| Crystal | Symmetry | Case | Functional | Remark | Result | expt. |
|---|---|---|---|---|---|---|
| orthorhombic potassium perchlorate | #62 | - | PBE0 | of the electrons alone, at long wavelengths | RI 1.44; birefringence 0.00308 | refractive index = 1.47 (at 589 nm) |
| orthorhombic lithium copper vanadate | #74 | - | r2SCAN+U | - | lattice constant a 5.647 Å; lattice constant b 5.760 Å; lattice parameter c 8.740 Å | a = 5.648, b = 5.786, c = 8.694 Å (single crystal, 1.6 K, single-crystal neutron diffraction, on the paper's own axes) |
| layered perovskite strontium orthotitanate | - | - | optB88-vdW | - | calculated Eg 2.02 eV | band gap = 3.46 eV (K2MgF4-type layered perovskite, powder, diffuse reflectance spectroscopy) |
| C15 Fe2Lu | - | - | r2SCAN meta-GGA | - | E_coh 4.61 eV per atom | - |
| rhombohedral indium fluoride | #167 | - | rVV10 | - | lattice constant a 5.215 Å; lattice parameter c 14.876 Å | a = 5.41, c = 14.377 Å (diffraction) |
| orthorhombic PrPt | #62 | - | PBE+D3 | - | volume 24.1 Å3/atom | - |
| tetragonal Br5CsPb2 | - | - | r2SCAN+D4 | - | shear modulus (isotropic average) 9.96 GPa; polycrystalline elastic modulus E 24.9 GPa; ν (polycrystalline) 0.248; single-crystal elastic constant C11 34.9 GPa; single-crystal elastic constant C12 20.8 GPa; single-crystal elastic constant C13 8.7 GPa | - |
| bismuthinite (bismuth sulfide) | #62 | - | r2SCAN0, Reuss's bound, as under hydrostatic pressure | - | bulk modulus K 24 GPa | bulk modulus = 36.6 GPa |
| bixbyite indium oxide | - | - | optB86b-vdW | - | volume 13.3 Å3/atom | volume = 12.94 Å³/atom (diffraction) |
| B4C | Cm | on the r2SCAN structure | r2SCAN with independent particles and HSE06's gap, where absorption reaches 1 per μm | by direct transitions alone, 0.69 eV above the indirect gap | calculated optical gap E_opt 4.49 eV | B4C (R-3m): band gap = 2.09 eV (optical measurements) |
| PtSe2 | P-3m1 | - | revPBE | it relaxed far from the starting structure | volume 35.8 Å3/atom | volume = 20.18 Å³/atom (diffraction) |
| hcp cobalt | #194 | - | LAK | - | volume 11.4 Å3/atom | volume = 11.08 Å³/atom (diffraction) |
| B20 cobalt monosilicide | #198 | - | OFR2 | - | net spin moment 0.00 μB/atom | - |
| B2 RhY | #221 | - | r2SCAN meta-GGA | - | lattice constant a 3.418 Å | a = 3.41 Å (CsCl type, 298 K) |
| orthorhombic BaHgS2 | #26 | - | HSEsol | - | calculated Eg 1.94 eV | - |
| hcp holmium | #194 | - | vdW-DF3-opt2 | - | shear modulus (isotropic average) 27.1 GPa; polycrystalline elastic modulus E 67.5 GPa; ν (polycrystalline) 0.245; single-crystal elastic constant C11 75.8 GPa; single-crystal elastic constant C12 21.9 GPa; single-crystal elastic constant C13 28.3 GPa | shear modulus = 26.7 GPa (hcp), Young's modulus = 65.2 GPa (hcp, 300 K), Poisson's ratio = 0.24 (polycrystal, 300 K), C11 = 76.5 GPa (hexagonal, single crystal, 298 K), C12 = 25.6 GPa (single crystal), C13 = 21 GPa (295 K, measured values compiled by Hearmon) |